Computed values

CdCl2-type NiCl2 by DFT-LDA (remark: without LO-TO splitting) -> ω_max(Γ) 283 cm^-1
Cs2SnBrI5 (space group I4mm, #107) by PET-OMAD-S (machine-learned potential) (remark: without LO-TO splitting) -> ω_max(Γ) 182 cm^-1
Fe-Co-Ni compound Fe3CoNi8 (space group P2/m, #10) by MACE-MPA-0 (machine-learned potential) (remark: without LO-TO splitting) -> ω_max(Γ) 264 cm^-1
Ge5C7 (space group P3m1, #156) by MACE-MPA-0 (machine-learned potential) (remark: without LO-TO splitting) -> ω_max(Γ) 1009 cm^-1
InGaAs2 (indium gallium arsenide) (space group P3m1, #156), under biaxial strain of -1.5% in the (0001) plane by DFT-LDA (remark: without LO-TO splitting) -> ω_max(Γ) 260 cm^-1
Ru-Ir compound RuIr (space group P4/mmm, #123) by GGA-PBEsol (remark: without LO-TO splitting) -> ω_max(Γ) 179 cm^-1
Al3P2As (space group P3m1, #156), -3.6% [0001] uniaxial strain by GGA-PBE (remark: without LO-TO splitting) -> ω_max(Γ) 445 cm^-1
zinc-blende AlAs (space group F-43m, #216), -2% [111] uniaxial strain by GGA-PBE (remark: without LO-TO splitting) -> ω_max(Γ) 354 cm^-1 [measured: unstrained AlAs (zinc blende, F-43m): highest zone-centre phonon 363 cm⁻¹ (Raman)]
CdPbSSe (space group R3m, #160) by DFT-LDA (remark: without LO-TO splitting) -> ω_max(Γ) 262 cm^-1
Ba2SrPbO (space group P4/mmm), +2.4% biaxial strain in the (001) plane by GGA-PBE (remark: without LO-TO splitting) -> ω_max(Γ) 186 cm^-1
InYAlN3 (indium yttrium aluminum nitride) (space group P21, #4) by GGA-PBEsol (remark: without LO-TO splitting) -> ω_max(Γ) 698 cm^-1
rock-salt TiN (space group Fm-3m) by PBE+D3(BJ)-ATM (remark: without LO-TO splitting) -> ω_max(Γ) 531 cm^-1